DFT results

compound  symmetry  system  functional  average volume per atom [Å³ per atom]  measured
LaGa2  P6/mmm, no. 191  -2% uniaxial strain along [1-100]  MS2  23  unstrained LaGa2 (P6/mmm): volume 23.79 Å³/atom (diffraction)
nickel germanide (NiGe)  C2/m, no. 12  -  SCAN+rVV10  13  NiGe (Pnma): volume 13.40 Å³/atom (diffraction)
ordered MgAuAs0.5Sb0.5  P3m1, no. 156  -  GGA-PBEsol  21  -
CaAg2Se4  I41/a, no. 88  at 1 GPa  r2SCAN-L  24  -
In3B2AsSb4  Imm2, no. 44  -  r2SCAN+D3(BJ)  26  -
Sr2PtAuGa12  I4/mmm, no. 139  +1% biaxial strain in the (100) plane  PET-OMat-S (machine-learned potential)  21  -
ordered Al2Sn0.5Ge0.5Te  I-4, no. 82  +2.4% uniaxial strain along [110]  r²SCAN  29  -
Ni4Cu3Zn  I4/mmm  -2.4% biaxial strain in the (100) plane  MACE-MPA-0 (machine-learned potential)  11  -
ZnHgTe2  P21/m  -  r2SCAN+rVV10  31  -
Hf4ZrN4  I4/m, no. 87  -  optB88-vdW  13  -
CaPdCuGa2  I-4m2, no. 119  at 7.5 GPa  r²SCAN  17  -
Cu4InSn2Sb  Pmm2, no. 25  -  r2SCAN+rVV10  18  -
PbSn2HgSe4  Cmmm, no. 65  -  r²SCAN  27  -
NbVFe6  P-6m2, no. 187  -  MACE-MPA-0 (machine-learned potential)  12  -
Sr2CaAl7  P-4m2, no. 115  -  MACE-MPA-0 (machine-learned potential)  24  -
Ti3Nb3Au2  R32, no. 155  -  GGA-PBEsol  17  -